DFT results

With PBEsol, we obtain for Zn₃Re₄Si₅O₆N₁₀ in R3m a calculated density of 8.06 g/cm^3 and a formation energy ΔE_cp relative to the most competing phases of 97 meV per atom.
With r²SCAN, we obtain for Li₃GeBO₅ in Pna2₁ a formation energy from the elements of -2.3 eV/atom.
Calculations on BaHgO2 in R-3m with r²SCAN yield a mean atomic volume of 24 Å³/atom. In the lab, BaHgO2 (P6322) shows a volume of 20.59 Å³/atom (diffraction).
Calculations on PbSnS₂ in Pm with vdW-DF3-opt2 yield a formation energy from the elements of -0.6 eV/atom.
With r²SCAN, we obtain for NaHf₃TaC₃S₂ in R3m a calculated density of 9.63 g/cm^3, a formation energy ΔE_cp relative to the most competing phases of 35 meV per atom, a crystal binding energy relative to isolated atoms of 6.95 eV/atom and a DOS at E_F of 0.11 per eV per atom.
With HSE06, we obtain for SnGe₂O₆ in P4₂/mnm a computed band gap of 3.2 eV.
Calculations on SrIn₂Se₄ in R-3m with HSE06+D3 yield a computed E_g^dir of 0.74 eV, a computed band gap including spin-orbit coupling of 0.60 eV, a calculated density of 5.11 g/cm^3 and a formation energy ΔE_cp relative to the most competing phases of 118 meV per atom.
With r²SCAN+U, we obtain for CuScTi₁₂O₂₆ in C2/m a calculated density of 3.96 g/cm^3.